DFT results

Formula; Space group; System; Theory; Remark; Result; experiment
cubic perovskite SnPbO3; -; -; DFT (LDA); -; ΔEf -1.64 eV per atom; -
TiZr2NbSi8; Amm2, no. 38; -; PET-OMAD-S (machine-learned potential); -; volume per atom 15.3 Å3/atom; -
cubic PbZrO3; Pm-3m; -; DFT-PBE; doubtful; volume per atom 14.7 Å3/atom; PbZrO3 (Pbam): volume 14.25 Å³/atom (300 K, diffraction)
MgNi2O3; P-3m1; -3% biaxial strain in the (0001) plane; DFT-PBEsol; without LO-TO splitting; maximum zone-center phonon frequency (no LO-TO splitting) 560 cm^-1; -
Ni7PtSi8; Cm, no. 8; pressurized to 5 GPa; DFT-PBE; -; "maximum distance from Si to its first-shell neighbors 2.777 Å; dilatation ΔV/V -2.756 %"; -
matlockite-type YOCl; -; -; DFT-PBE; -; "minimum optical phonon frequency ω_min at the Γ point (imaginary modes negative) 83.36 cm^-1; mean electronic dielectric constant ε∞ 4.258; mean long-wavelength refractive index 2.063; birefringence (ne − no) -0.073"; -
A15 GaMo3; Pm-3n, no. 223; -; DFT-PBE; -; "a-axis lattice constant 4.967 Å; density 9.690 g cm⁻³; mean distance to the closest neighbouring atom 2.557 Å; minimum first-shell coordination distance d_min of Ga 2.777 Å; maximum distance from Ga to its first-shell neighbors 2.777 Å"; a = 4.944 Å (A15)
Al2AsSb; R3m, no. 160; +1.5% equibiaxial strain in (0001); MACE-MPA-0 (machine-learned potential); -; minimum optical phonon frequency ω_min at the Γ point (imaginary modes negative) 59.68 cm^-1; -
Mo2W; Fmmm, no. 69; +4.5% [001] uniaxial strain, lateral dimensions fixed; PET-OMat-S (machine-learned potential); -; "E_strained − E_unstrained 38.33 meV per atom; uniaxial normal stress (compression negative) 16.32 GPa"; -
Ge2SbGaTe5; P3m1; P3m1 order with 10% unlike pairs; rev-vdW-DF2; -; calculated energy band gap 0.00 eV; -
SnGe7; P3m1, no. 156; -; GFN1-xTB (tight binding); -; bulk elastic modulus 67 GPa; -
SbGaAs2; R3m, no. 160; -; SevenNet-0+D3(BJ) (machine-learned potential); doubtful: the cell is unstable against strain in DFT; bulk elastic modulus 49 GPa; -